Calculated properties

| compound | space group | case | expt. | theory | remark | net magnetization [μB per atom] |
|---|---|---|---|---|---|---|
| BaYMn₂O₅ | P4/mmm | -2.4% uniaxial strain along [001] | unstrained BaYMn2O5 (P4/nmm): saturation moment per atom = 0.1056 μB (powder, magnetization) | BLYP | not the ground state | 0.81 |
| Pb₂ZrRuO₆ | Fm3̄m | at 8 GPa | - | HSE06 | - | 0.20 |